## Ir₃Cu₃V₂ in P6̄m2, #187
DFT-LDA results
remark: doubtful: it includes the strain energy of another functional's geometry
formation energy: -0.2 eV per atom

## VLaO₄ in I4₁/a, #88, started as I41/a
r2SCAN meta-GGA results
volume: 13 Å³ per atom
observed: VLaO4 (P21/c): volume = 13.90 Å³/atom (293 K, diffraction)

## BiAu₂In in Pm, #6
MS1 results
volume: 22 Å³ per atom

## Ta₃Ge₂Sn in P3m1, #156
HSE06 hybrid DFT results
calculated band gap: 0.0 eV

## ReV₂ in P3̄m1, #164
DFT (PBEsol) results
bulk modulus: 271 GPa

## CuSr₂O₃ in Immm, #71, -2% biaxial strain in the (010) plane
PET-OMAD-S (machine-learned potential) results
remark: without LO-TO splitting
highest zone-center phonon frequency: 527 cm⁻¹

## NiK₂F₆ in Fm3̄m, #225
r2SCAN meta-GGA results
remark: without LO-TO splitting
highest zone-center phonon frequency: 659 cm⁻¹
observed: highest zone-centre phonon = 658 cm⁻¹ (nu3 Ni-F stretch)

## Sn₃GeO₈ in Immm, #71
r2SCAN meta-GGA results
volume: 11 Å³ per atom